First-principles data

r2SCAN predicts that AgF5Rh (space group No. 15) has a lattice parameter a of 7.659 Å, a b of 7.726 Å and a c of 7.383 Å.
r2SCAN predicts that Sb substituting for Se (next to 4 Hg) in BeHg3Se2Te2 (space group Pmm2) (1 in 8) has a lattice parameter a of 4.260 Å, a b of 4.290 Å, a c of 12.79 Å, an average distance from the impurity site to the 4 nearest atoms of 2.700 Å and a relative change in volume per atom of 0.701 %.
PBEsol predicts that a S substitutional on O (S_O) (site 3 of 4) in F3Ge3O4P (space group No. 1) (6.25% S-doped) has a lattice parameter a of 4.636 Å, a b of 6.865 Å, a c of 7.055 Å, an average distance from the dopant site to its nearest neighbor of 2.030 Å and a relative change in volume per atom of 2.366 %.
r2SCAN gives Al2LaO6Y (space group No. 44) a lattice parameter a of 5.297 Å, a b of 7.481 Å and a c of 5.318 Å.
r2SCAN predicts that C substituting for N (site 5 of 6) in Hf3Zr2TaN6 (space group P3m1) (1 in 24) has a lattice parameter a of 3.130 Å, a c of 16.39 Å, an average distance from the impurity site to the 6 nearest atoms of 2.254 Å and a relative change in volume per atom of 0.226 %.
PBEsol gives Mn on a lattice site (Mn_W) (12-fold site) in tungsten (W) (space group No. 223) (1 of 32 replaced) a lattice parameter a of 5.016 Å, an average distance from the impurity site to the 12 nearest atoms of 2.767 Å and a relative change in volume per atom of -1.003 %.
r2SCAN predicts that CdZn3S2Se2 (space group Cm) has a lattice parameter a of 13.27 Å, a b of 3.983 Å and a c of 6.912 Å.
PBEsol predicts that CaNiO (space group No. 131) has a lattice parameter a of 3.590 Å, a c of 6.553 Å, a theoretical density of 4.514 g/cc, a mean nearest-neighbour distance of 2.007 Å and a mean nearest-neighbour (NN) distance of nickel for a coordination number of 2 of 1.795 Å.
r2SCAN gives orthorhombic AsCu3S4 a lattice parameter a of 7.375 Å, a b of 6.407 Å and a c of 6.127 Å. In experiments on it, a = 7.426, b = 6.452, c = 6.163 Å (diffraction, on the paper's own axes).
r2SCAN+D3(BJ) gives HfSe4Te4Zr3 (space group No. 8) a lattice parameter a of 27.02 Å, a b of 3.878 Å, a c of 6.695 Å and a lattice angle β of the conventional cell of 104.1 degrees.
r2SCAN predicts that Ga3InMg4Sr2 (space group No. 115) has a lattice parameter a of 4.592 Å and a c of 11.90 Å.
r2SCAN gives Cu3Li (space group No. 166) a lattice parameter a of 5.085 Å, a c of 6.178 Å, a theoretical density of 7.114 g/cc, a mean nearest-neighbour distance of 2.529 Å and a mean nearest-neighbour (NN) distance of lithium for a coordination number of 12 of 2.536 Å.